Simulation summary

[PET-MAD-S 1.6 (machine-learned potential)] ScCuSi (P63/mmc), +1.6% biaxial strain in the (0001) plane: average volume per atom = 16.0 Å³/atom
[DFT (PBEsol)] monoclinic Li2ZnIn2Se4S (Cm, monoclinic): average volume per atom = 24.3 Å³/atom
[DFT (r2SCAN)] tetragonal Sc2ZrIn (P4/mmm, tetragonal), +2% biaxial strain in the (001) plane: average volume per atom = 23.4 Å³/atom
[DFT-LDA] AlBN2 (Pm), +1.5% biaxial strain in the (100) plane: average volume per atom = 9.4 Å³/atom
[DFT (PBEsol)] gamma-Ca2SiO4 (Pnma, orthorhombic): average volume per atom = 13.6 Å³/atom [experiment: volume 13.81 Å³/atom (diffraction)]
[DFT (PBEsol)] monoclinic MgCdSnSeS2 (Cm, monoclinic): average volume per atom = 21.3 Å³/atom
[HISS] tetragonal NaTbO2 (I4_1/amd, tetragonal): average volume per atom = 13.8 Å³/atom
[PET-MAD-S 1.6 (machine-learned potential)] rhombohedral Al7P2As3Sb2 (R3m, rhombohedral), +3% biaxial strain in the (10-10) plane: average volume per atom = 25.0 Å³/atom
[DFT (r2SCAN)] InGa2AlP4 (P-42m): average volume per atom = 21.6 Å³/atom
[DFT (r2SCAN)] rhombohedral Ta2V2C3 (R3m, rhombohedral): average volume per atom = 11.1 Å³/atom
[PET-OMAD-S (machine-learned potential)] cubic GeSi5N8 (F-43m, cubic), at 6 GPa: average volume per atom = 8.4 Å³/atom
[r2SCAN+D3(BJ)-ATM] tetragonal NaInSe2 (I-42d, tetragonal): average volume per atom = 29.6 Å³/atom [experiment: NaInSe2 (R-3m): volume 23.79 Å³/atom (diffraction)]
[vdW-DF-cx] SrZnO2 (P3121): average volume per atom = 15.1 Å³/atom [experiment: SrZnO2 (Pnma): volume 13.90 Å³/atom (diffraction)]
[DFT (PBEsol)] B19 TiPt, +1% biaxial strain in the (001) plane: average volume per atom = 15.3 Å³/atom [experiment: unstrained TiPt (Pm-3m): volume 16.26 Å³/atom (diffraction)]
[DFT (r2SCAN)] rhombohedral PdPt2Pb2 (R-3m, rhombohedral): average volume per atom = 21.2 Å³/atom
[DFT (PBEsol)] Ra2YPO6 (Fm-3m): average volume per atom = 13.2 Å³/atom